Simulation summary

Experimentally, CuBiS2 (Pnma) has a volume of 21.81 Å³/atom (diffraction).
Task: estimate the PET-OMat-S (machine-learned potential) result for emplectite CuBiS₂.
Answer: mean atomic volume 22.4 A^3/atom

Q: What does PBE give for ordered Cd₀.₅Zn₀.₅S₀.₅Se₀.₅ (#25) ((001) in-plane biaxial strain of +1.6%)?
A: The hole effective mass (harmonic mean over directions) is 0.243 m₀, the strain energy is 2.069 meV per atom and the average in-plane normal stress (+ tensile, − compressive) is 0.908 GPa.

Task: estimate the PBE+D3 result for ordered Mg₀.₅Hg₀.₅S (#160) (ε_[112̄0] = -2.4%, uniaxial).
Answer: mean atomic volume 24.2 A^3/atom

Q: What does HSE06 give for aluminum orthoarsenate (AlAsO₄) (#113)?
A: The calculated minimum direct band gap is 3.612 eV.